With HSE06, we obtain for rhombohedral AlLaO₃ (R3̄c, rhombohedral) (under +3% shear between [0001] and [112̄0]) a theoretical E_g^dir of 5.035 eV and a median optical excitation energy of 10.66 eV. When unstrained AlLaO3 (perovskite, R-3c) is measured, the band gap is 5.6 eV. Calculations on rhombohedral Bi₂Sr₃Se₄Te₂ (R3̄m, rhombohedral) (constrained to the Sr₃Bi₂S₄Te₂ lattice) with HSE06+D3(BJ) yield a theoretical E_g^dir of 1.062 eV, a polycrystalline shear modulus in the Voigt-Reuss-Hill approximation of 35.03 GPa, a Hill-averaged Young's modulus of 89.58 GPa, an elastic stiffness c11 of 112.6 GPa, an elastic stiffness c12 of 33.80 GPa and an elastic stiffness c13 of 54.46 GPa. With LDA, we obtain for tetragonal Ga₂Se₂Te (I4₁md, tetragonal) ((001) plane strained biaxially by -0.75%) a theoretical E_g^dir of 1.665 eV. Calculations on CBrN (Pmmn) (+0.8% biaxial strain in the (010) plane) with DD-r2SCANH yield a theoretical E_g^dir of 8.740 eV. Calculations on monoclinic SnZn₄Te₄Se (Cm, monoclinic) with r2SCAN yield a theoretical E_g^dir of 1.554 eV. With r2SCAN0, we obtain for orthorhombic GeBrF₃ (Cmc2₁, orthorhombic) (pressure: 3 GPa) a theoretical E_g^dir of 6.236 eV. With r2SCAN, we obtain for rhombohedral Sc₂SeTe₂ (R3̄m, rhombohedral) ((0001) plane strained biaxially by +1.6%) a theoretical E_g^dir of 1.317 eV. Calculations on In6P3AsSb2 (P3m1) (+1% uniaxial strain along [0001]) with M06-HF yield a theoretical E_g^dir of 4.147 eV. With LDA, we obtain for ScGe2SbTe5 (P3m1) (at 3 GPa) a theoretical E_g^dir of 0.322 eV. Calculations on BaSnO3 (R-3m) with DSH yield a theoretical E_g^dir of 5.539 eV. Experiment gives BaSnO3 (cubic perovskite, Pm-3m) a smallest direct gap of 3.1 eV (single crystal, optical transmission). With vdW-DF2, we obtain for tetragonal Cu₂Cs₃I (P4/mmm, tetragonal) (constrained to the Cs₃Au₂I lattice) a theoretical E_g^dir of 1.559 eV. Calculations on orthorhombic Al₅Sb₃Te₃ (Pmm2, orthorhombic) ((001)-plane biaxial strain: +1.5%, cell clamped out of plane) with r2SCAN yield a theoretical E_g^dir of 1.210 eV.